DFT results

| compound | space group | experimental value | theory | formation energy [eV per atom] |
|---|---|---|---|---|
| KSb2(PO4)(SO4)2 | P-1 | - | r2SCAN | -1.76 |
| BaZnH | Cmcm | - | r²SCAN+rVV10 | -0.34 |
| BaPb3F12 | Cm, No. 8 | - | r²SCAN+rVV10 | -2.67 |
| Li2BaSnSe4 | I-42m, No. 121 | - | r2SCAN | -1.37 |
| Zr6CuBi2 | P-62m, No. 189 | - | r2SCAN | -0.37 |
| NaScRuH6 | F-43m, No. 216 | - | r2SCAN | -0.50 |
| LaLuCd2In2 | P3m1, No. 156 | - | r2SCAN | -0.53 |
| MgGeAs | Cmcm, No. 63 | - | r2SCAN | -0.12 |
| In5Sb4Te | I-4 | - | r²SCAN+rVV10 | -0.17 |
| InGe2SbTe5 | P3m1, No. 156 | - | r²SCAN+rVV10 | -0.14 |
| WO3 | Amm2, No. 38 | WO3 (P21/c): formation enthalpy -842.9 kJ/mol | r2SCAN | -2.30 |
| Ba2Sb2HCl | Pm | - | r²SCAN+rVV10 | -1.30 |
| Sr3SnSe4 | R3m, No. 160 | - | r²SCAN+rVV10 | -1.91 |
| KLiBeF4 | C2/c, No. 15 | - | r²SCAN+rVV10 | -3.26 |
| SrHfSeS2 | Pnma | - | r²SCAN+rVV10 | -2.04 |
| HfPd3 | Pm-3m, No. 221 | HfPd3 (P63/mmc): formation enthalpy -354 kJ/mol | r2SCAN | -0.86 |